DFT results

TiGe in Cmmm was studied in PBEsol+DMFT, where its calculated band gap equals 0.00 eV.
Within MS2, Sr2AgBi in Pm-3m is found to have a calculated band gap of 0.00 eV.
HgAsP in R3m was studied in DFT-LDA, where its calculated band gap equals 0.00 eV.
Rh3Cu2 in R-3m was studied in optB86b-vdW, where its calculated band gap equals 0.00 eV.
HfNbPtS6 in P3m1 (biaxially strained by -1.5% in the (0001) plane) was studied in r²SCAN+D3(BJ), where its calculated band gap equals 0.00 eV.
As measured, unstrained LiO (P63/mmc) has an optical gap of 3.0 eV (powder, 295 K, UV/Vis diffuse reflectance). hexagonal LiO in P63/mmc (+1.5% uniaxial strain along [1-100]) was studied in hybrid DFT (HSE06), where its calculated band gap equals 4.61 eV.
Within PBE0, dimorphite (As4S3) in Pnma is found to have a calculated band gap of 3.66 eV.
Within hybrid DFT (HSE06), Nb3CrAl2C2 in P3m1 is found to have a calculated band gap of 0.00 eV.
Within DFT (PBEsol), PbHg2SeTe2 in P3m1 (remark: doubtful: the gap is so narrow that the bands may be crossed or inverted) is found to have a calculated band gap of 0.04 eV.
Within DFT (r2SCAN), EuZnSbF in P4/nmm ([001], [100] shear strain component = +0.75%) is found to have a calculated band gap of 0.00 eV.
MnFe5PtCo in Amm2 (at 2.5 GPa) was studied in TASK, where its calculated band gap equals 0.00 eV.
RbMgBiCl6 in P312 (at 4.5 GPa) was studied in r²SCAN0, where its calculated band gap equals 5.90 eV.